Task: estimate the PET-OMAD-S (machine-learned potential) result for Y3In2Ag (P-3m1).
Answer: energy of formation -0.5 eV per atom

Task: estimate the r²SCAN+rVV10+SOC result for HfMoPtS6 (P3m1).
Answer: energy of formation -1.0 eV per atom

Task: estimate the hybrid DFT (HSE06) result for SnPbSi2 (R3m).
Answer: energy of formation 0.3 eV per atom

Task: estimate the LAK result for InGa4AlNSb5 (Cm) (remark: doubtful: it includes the strain energy of another functional's geometry).
Answer: energy of formation -0.1 eV per atom

Task: estimate the DFT (r2SCAN) result for Ag2AlF5 (Immm).
Answer: energy of formation -2.5 eV per atom

Task: estimate the mBEEF result for BaTiN2 (I-42d).
Answer: energy of formation -1.4 eV per atom

Task: estimate the DFT (r2SCAN) result for γ-Si3N4 (Fd-3m).
Answer: energy of formation -1.1 eV per atom
As measured, it has a formation enthalpy of -776 kJ/mol (powder, oxide melt drop solution calorimetry).

Task: estimate the MACE-MPA-0 (machine-learned potential) result for NbRu2 (Fd-3m).
Answer: energy of formation 0.0 eV per atom

Q: What does PET-MAD-S 1.6 (machine-learned potential) give for Hg3BeSe2Te2 (R3m)?
A: The energy of formation is -0.2 eV per atom.

Q: What does PET-OMat-S (machine-learned potential) give for MgYZn2Pb (I-4m2)?
A: The energy of formation is -0.2 eV per atom.

Task: estimate the r²SCAN+D3(BJ)-ATM result for CuIn (P6/mmm).
Answer: energy of formation 0.0 eV per atom

Q: What does optB86b-vdW give for CmPt2 (Fd-3m) (remark: doubtful: it includes the strain energy of another functional's geometry)?
A: The energy of formation is -1.1 eV per atom.

Task: estimate the DFT (r2SCAN) result for Hf3SnSe8 (P2).
Answer: energy of formation -1.1 eV per atom

Task: estimate the rSCAN result for Sr2Ni2Ru2Si3Ge (C2) (remark: doubtful: it includes the strain energy of another functional's geometry).
Answer: energy of formation -0.6 eV per atom

Task: estimate the DFT (r2SCAN) result for Mg2Si2P3Sb (C2).
Answer: energy of formation -0.4 eV per atom

Task: estimate the hybrid DFT (HSE06) result for FeCo2Ga4 (I4/mmm) (remark: doubtful).
Answer: energy of formation 0.0 eV per atom

Q: What does rev-vdW-DF2 give for Hf2SnSSe5 (P3m1) (remark: doubtful: it includes the strain energy of another functional's geometry)?
A: The energy of formation is -1.1 eV per atom.

Q: What does DFT (r2SCAN) give for In4GaAs5 (Imm2)?
A: The energy of formation is -0.4 eV per atom.

Task: estimate the optB88-vdW result for Ag2CdTiS2Te2 (Fmm2) (remark: doubtful: it includes the strain energy of another functional's geometry).
Answer: energy of formation -0.5 eV per atom

Q: What does optB88-vdW give for MgTi2Mo (P4/mmm)?
A: The energy of formation is 0.0 eV per atom.

Q: What does WC give for Ba2Sb2O7 (Imma) (remark: doubtful: it includes the strain energy of another functional's geometry)?
A: The energy of formation is -2.0 eV per atom.

Q: What does r²SCAN+SOC give for Ti6GaSi (P-6m2)?
A: The energy of formation is -0.4 eV per atom.

Q: What does r²SCAN+rVV10 give for Y2Zn4AlGa3 (C222)?
A: The energy of formation is -0.5 eV per atom.

Task: estimate the DFT (r2SCAN) result for BaPtTe (P-6m2).
Answer: energy of formation -1.3 eV per atom